Calculated properties

crystal & symmetry & case & expt. & method & remark & result \\
\hline
Zn₂SSe & P3m1, no. 156 & - & - & Stillinger-Weber (force field) & - & bulk modulus 84 GPa \\
SnCO₄ & Cc, no. 9 & - & - & SevenNet-l3i5 (machine-learned potential) & without LO-TO splitting & highest-frequency Γ mode without LO–TO splitting 982 cm-1 \\
Mo₆AgS₈ Chevrel phase & - & uniaxial strain ε = +0.75% along [11̄00] & - & PET-MAD-S 1.6 (machine-learned potential) & - & total energy per atom referenced to zero strain 0.072 meV atom⁻¹; σ (uniaxial, tension positive) 0.257 GPa \\
β′-TiNi₂Al & - & - & - & vdW-DF-C09 & - & average volume per atom 12.5 Å^3/atom \\
Ba₂ZrTiO₆ & Amm2, no. 38 & - & Ba2ZrTiO6 (alloy, Pm-3m): band gap = 3.3 eV (diffuse reflectance) & GGA-PBE & - & calculated band-gap energy 2.80 eV \\
FeI₃O₉ & P6₃, no. 173 & uniaxial strain ε = +1.6% along [0001] & unstrained FeI3O9 (P63): ordered moment = 4.08 μB (for Fe, 1.6 K, neutron powder diffraction) & optB88-vdW & not the ground state; doubtful & maximum local spin moment 3.921 μ_B \\
YSb & Fm-3m & on the lattice of YAs & unstrained YSb (NaCl type, Fm-3m): bulk modulus = 66 GPa & DFT-LDA & - & bulk modulus 143 GPa \\
SrFe₂P₄O₁₄ & P1̄, no. 2 & alternating spin-up and spin-down (001) planes & - & GGA-PBE & - & calculated direct band gap 0.898 eV \\
TiSiN₂O & Cc, no. 9 & +2.4% biaxial strain parallel to (001), zero out-of-plane strain & - & GGA-PBEsol & - & calculated band-gap energy 2.31 eV \\
GeSi2O6 & C222 & - & - & HSE & - & calculated direct band gap 6.642 eV \\
PbO & - & sheet & - & PW91 & - & IP 4.84 eV \\
Co₄Pt₂TiNiAl₈ & Imm2, no. 44 & +3% biaxial strain parallel to (001), zero out-of-plane strain & - & optB88-vdW & - & DOS near EF (about ±0.4 eV) 0.577 states/eV per atom \\
HfTiSi4 & Amm2 & +2.4% uniaxial strain along [100] & - & GGA-PBE & - & DOS near EF (about ±0.2 eV) 0.241 states/eV per atom \\
Au₃Si & Fm3̄m, no. 225 & - & - & r²SCAN & - & average volume per atom 17.3 Å^3/atom \\
InBNSb & P3m1, no. 156 & - & - & DFT-LDA & - & lowest Γ-point phonon frequency excluding acoustic modes (imaginary reported as negative) 67.93 cm-1 \\
HgMg₃S₂Te₂ & P3m1, no. 156 & - & - & PET-OMat-S (machine-learned potential) & - & average volume per atom 29.4 Å^3/atom \\
spinel Co₂SiO₄ & - & +3% (001) biaxial strain & - & AM05+U & - & calculated band-gap energy 0.00 eV \\
PtPdSi2 & Pmn21 & +0.5% uniaxial strain along [100] & - & GGA-PBEsol & - & average volume per atom 14.7 Å^3/atom \\
Zr5AuSn3 & P63/mcm & - & - & r²SCAN & - & average volume per atom 21.8 Å^3/atom \\
Bi₂S₂ICl & Pmn2₁, no. 31 & - & - & GW (G0W0 from PBE) & - & calculated band-gap energy 2.60 eV \\
Ta₂NbSi₆ & C222, no. 21 & -1.5% (001) biaxial strain & - & TPSS & - & DOS near EF (about ±0.2 eV) 0.381 states/eV per atom \\
NbW₂CN₂ & P6̄m2, no. 187 & -1.6% (0001) biaxial strain & - & GGA-PBE & - & DOS near EF (about ±0.2 eV) 0.287 states/eV per atom \\
Sn₂GeC₅ & P3m1, no. 156 & - & - & SevenNet-l3i5 (machine-learned potential) & without LO-TO splitting & highest-frequency Γ mode without LO–TO splitting 1180 cm-1 \\
LiCuO & I4/mmm, no. 139 & - & volume = 11.50 Å³/atom (diffraction) & GGA-PBEsol & - & average volume per atom 11.1 Å^3/atom \\
SbSBr & Pnma, no. 62 & +2% biaxial strain parallel to (010), zero out-of-plane strain & - & PBE+D3(BJ) & - & harmonic mean of the directional hole effective masses 0.790 m_0; total energy per atom referenced to zero strain 2.536 meV atom⁻¹; ⟨σ∥⟩ (tension positive) 0.785 GPa \\
In₃GaTe₄ & - & isolated sheet, -3% equibiaxial in-plane strain & - & GGA-PBE & doubtful & total energy per atom referenced to zero strain 14.72 meV atom⁻¹ \\
CuCo₂Ni & Pmm2, no. 25 & - & - & GGA-PBE & - & distance from nickel to the furthest atom in its first coordination sphere 2.515 Å \\
GaAlN₂ & Cm, no. 8 & +2.4% (001) biaxial strain & - & GGA-PBE & - & average volume per atom 11.5 Å^3/atom \\
SnGe₃Si₂N₈ & Pm, no. 6 & +1% (001) biaxial strain & - & PBE+D3(BJ) & - & harmonic mean of the directional hole effective masses 2.051 m_0; total energy per atom referenced to zero strain 1.981 meV atom⁻¹; ⟨σ∥⟩ (tension positive) 2.540 GPa \\
SbB₂As₃ & Cmc2₁, no. 36 & at 16 GPa & - & r²SCAN & - & lattice parameter a 3.124 Å; lattice parameter b 22.31 Å; lattice parameter c 5.461 Å; mass per unit volume 6.425 g/cm^3; avg. NN distance rNN 2.080 Å; average distance from the Sb site to its 4 nearest neighbors 2.824 Å \\
CaMgTe2 & P3m1 & +2.4% biaxial strain in the (0001) plane & - & GGA-PBEsol & without LO-TO splitting & highest-frequency Γ mode without LO–TO splitting 234 cm-1 \\
Sc₂In₂GaN₅ & Cm, no. 8 & - & - & r²SCAN & - & shortest center-to-vertex distance in the Sc coordination polyhedron 2.200 Å; distance from scandium to the furthest atom in its first coordination sphere 2.351 Å \\